First-principles data

Within PBE0@PBE, In3P2As in P63mc is found to have a calculated minimum direct energy gap of 1.765 eV.
CuO (cupric oxide) in No. 131 (-1.5% (001) biaxial strain) was studied in PET-OMAD-S (machine-learned potential), where its frequency of the lowest Γ-point optical mode (negative values denote imaginary frequencies) equals 160.9 1/cm.
In1 Mo3 Se3 in No. 176 was studied in PBEsol, where its average volume per atom equals 21.2 Å^3/atom.
A nanosheet of Br1 Ge2 I1 P2 Sn2 was studied in HSE06 (remark: doubtful), where its ionisation energy equals 5.46 eV.
Within PBEsol, Ba3 Nb2 O12 Sr1 Zr2 in No. 107 is found to have an average DOS within approximately ±0.4 eV of the Fermi level of 0.197 states/eV per atom.
C3 Ta2 Zr1 in No. 12 (44% unlike-species pairs, C2/m ordering) was studied in PET-MAD-S 1.6 (machine-learned potential), where its configurational energy relative to the ordered C2/m structure containing 50% unlike pairs equals -10.42 meV/atom.
Within PBE, Na1 Nb1 O2 in No. 194 is found to have a bulk modulus B of 144 GPa.
Within PBE, BiNiO3 (bismuth nickelate) in No. 161 is found to have a G_VRH of 55.29 GPa, a modulus of elasticity (Hill average) of 144.3 GPa, an elastic constant C11 of 224.4 GPa, an elastic constant C12 of 124.0 GPa, an elastic constant C13 of 75.59 GPa and an elastic constant C33 of 151.7 GPa.
fluorite-type Al2Cu (+1.5% (001) biaxial strain) was studied in PBE, where its average DOS within approximately ±0.2 eV of the Fermi level equals 0.292 states/eV per atom, its average vF equals 11.13 10⁵ m/s, its total energy per atom referenced to zero strain equals 3.036 meV/atom and its direction-averaged in-plane stress σip (positive for tension) equals 2.312 GPa.
Fe2 La1 P2 in No. 139 was studied in PBE, where its calculated band gap equals 0.00 eV. When it is measured, the band gap is 0 eV (a metal, no gap).
Within PBE, Mg2CdZn3O6 in Cm (+1% biaxial strain in the (001) plane, other dimensions held) is found to have a calculated band gap of 0.94 eV.
CdSe (cadmium selenide) in No. 154 was studied in HSE06, where its calculated minimum direct energy gap equals 1.065 eV. When CdSe (α, P63mc) is measured, the band gap is 1.74 eV (298 K).
demicheleite-(Cl) (bismuth sulfochloride) in No. 62 (+1% biaxial strain parallel to (001), zero out-of-plane strain) was studied in PBE+D3(BJ), where its CBM effective mass equals 0.81 mₑ.
Within r2SCAN+D3(BJ), GaN (gallium nitride) in No. 187 is found to have an average DOS within approximately ±0.2 eV of the Fermi level of 0.214 states/eV per atom and an average vF of 5.075 10⁵ m/s.
A nanosheet of Cr1 Se4 Ta1 was studied in HSEsol (remark: doubtful: this k-mesh is coarse for a metal), where its WF equals 5.52 eV.
In2NSb in P-4m2 was studied in LDA, where its average volume per atom equals 23.4 Å^3/atom.
InGaAs2 in P3m1 (+1.6% biaxial strain in the (0001) plane, other dimensions held) was studied in PBE0, where its calculated minimum direct energy gap equals 0.473 eV. Experimentally, unstrained Ga0.5In0.5As (alloy, F-43m) has a band gap of 0.81 eV.
Within MACE-MPA-0+D3(BJ) (machine-learned potential), NbOI2 (niobium oxide diiodide) in No. 5 ([001] axis strained uniaxially by -3%) is found to have an average volume per atom of 27.1 Å^3/atom.
Within PBE, In1 Li4 O6 V1 in No. 8 (-0.5% (001) biaxial strain) is found to have a total energy per atom referenced to zero strain of 0.173 meV/atom and a direction-averaged in-plane stress σip (positive for tension) of -0.444 GPa.
AlTaO4 (aluminum tantalate) in No. 36 (keeping the ScTaO4 lattice) was studied in revTPSS, where its calculated band gap equals 3.63 eV.
Al1 As5 Ga4 in No. 82 (-0.8% (001) biaxial strain) was studied in PET-OMat-S (machine-learned potential), where its total energy per atom referenced to zero strain equals 1.052 meV/atom and its direction-averaged in-plane stress σip (positive for tension) equals -0.867 GPa.
Within EAM (force field), Al5 Cu1 in No. 167 is found to have a bulk modulus B of 91 GPa.
P1 Pb1 S1 Y1 in No. 123 (+2.4% (001) biaxial strain) was studied in PBE, where its length of lattice vector a equals 4.204 Å, its unit cell dimension c equals 5.798 Å, its density ρ equals 5.819 g/cm^3, its average nearest-neighbor distance equals 2.899 Å, its shortest S nearest-neighbour distance equals 2.899 Å and its distance from S to its farthest first-shell neighbor equals 2.973 Å.
Within r2SCAN+rVV10, P1 Sn1 Te3 in No. 12 (remark: doubtful: it includes the strain energy of another functional's geometry) is found to have a formation energy per atom of 0.00 eV/atom.